First-principles data

## InScNP (space group No. 156), (0001) in-plane biaxial strain of +1.5%
PBE results
calculated electronic band gap: 0.95 eV

## Cu2AlGaO4 (space group No. 164)
SevenNet-0 (machine-learned potential) results
E_f: -1.73 eV atom⁻¹

## GeBiSbTe4 (space group No. 166), +1% [1-100] uniaxial strain
LDA results
electron effective mass: 0.10 m0

## BaCdF2Cl2 (space group No. 166)
PET-MAD-S 1.6+D3(BJ) (machine-learned potential) results
lowest zone-center optical phonon frequency (negative if imaginary): -134.9 cm⁻¹

## GeSi2O6 (space group C222), -1.6% uniaxial strain along [100]
PBE results
elastic strain energy: 1.513 meV per atom
σ_uniaxial (tensile > 0): -1.878 GPa

## galena (PbS) (space group No. 225), (001) in-plane biaxial strain of +1.5%
PET-OMat-S (machine-learned potential) results
volume: 27.8 Å3/atom
experimental value: unstrained PbS (Fm-3m): volume = 26.15 Å³/atom (diffraction)

## columbite-type SnO2
rigid-ion Morse (force field) results
Debye temperature from elastic constants: 575.9 K
experimental value: SnO2 (P42/mnm): Debye temperature = 555 K (single crystal, from elastic constants, from ultrasonic elastic constants)

## In2AuSn (space group P3m1)
SCAN results
remark: doubtful
average Fermi velocity: 9.078 10⁵ m/s